compound	symmetry	system	theory	remark	volume per atom [A^3/atom]	measured
CuSn₂	#139	-	PET-OMAD-S (machine-learned potential)	-	20.9	-
Cd₃Zr	#221	-	PBE	-	21.6	Cd3Zr (P4/mmm): volume = 20.99 Å³/atom (diffraction)
CoGe₂Ni₃Si₂	#25	-2.4% uniaxial strain parallel to [010]	PET-OMat-S (machine-learned potential)	-	12.3	-
AlGaSb₂	#156	-	PET-OMat-S (machine-learned potential)	-	30.1	-
Co₃Cu₃Pt₂	#115	+1.5% uniaxial strain parallel to [001]	PBEsol	-	12.1	-
In₃La	#221	-	PBE+D3	-	26.6	-
NbAlN	P4/nmm	-	PBE	-	13.2	-
Ba₂O₆TiZr	#25	-	rigid-ion Morse (force field)	doubtful	13.9	-